tetragonal CsAuBr3 perovskite (space group I4/mmm)
functional: HSE06, corrected for spin-orbit coupling
calculated band gap: 1.53 eV
observed: optical gap = 1.6 eV (distorted perovskite, optical reflectivity)

zinc-blende AlP, structure from r2SCAN relaxation
functional: B3LYP
calculated band gap: 2.96 eV
observed: band gap = 2.45 eV (300 K, indirect)

Ba2YInTe5 (space group Cmc21), on the r2SCAN+rVV10 structure
functional: DD-r2SCANH with spin-orbit coupling
calculated band gap: 1.43 eV
observed: band gap = 1.36 eV (powder, diffuse reflectance)

Mn3Al2Si3O12 (space group Ia-3d)
functional: optB88-vdW
calculated band gap: 2.45 eV

orthorhombic LaGaO3 (space group Pnma)
functional: optB86b-vdW
calculated band gap: 3.57 eV
observed: band gap = 4.4 eV

rhombohedral Cr2O3 (space group R-3c), geometry: r2SCAN+U
functional: G₀W₀@r2SCAN
calculated band gap: 3.45 eV
observed: band gap = 3.3 eV (crystalline)

columbite NiNb2O6
functional: r2SCAN+rVV10
calculated band gap: 2.37 eV
observed: band gap = 2.2 eV (columbite-type orthorhombic)

orthorhombic Sr4V2O4(Se2O5)(SeO3)4 (space group Fdd2)
functional: PBE0
calculated band gap: 5.01 eV
observed: band gap = 2.66 eV (powder, UV-vis diffuse reflectance)

monoclinic Ga4SnS7 (space group Pc), structure from r2SCAN relaxation
functional: LC-ωPBE
calculated band gap: 8.06 eV
observed: band gap = 3.1 eV (monoclinic)

Ru2Si3 (space group Pbcn)
functional: AM05
calculated band gap: 0.55 eV
observed: band gap = 1.04 eV (orthorhombic, single crystal)

tetragonal LaCuOTe (space group P4/nmm), structure from r2SCAN relaxation
functional: B3LYP
calculated band gap: 2.65 eV
observed: band gap = 2.31 eV (P4/nmm, 298 K, bulk)

h-YMnO3 (space group P63cm)
functional: BEEF-vdW
calculated band gap: 0.64 eV
observed: optical gap = 1.35 eV (powder, absorption edge)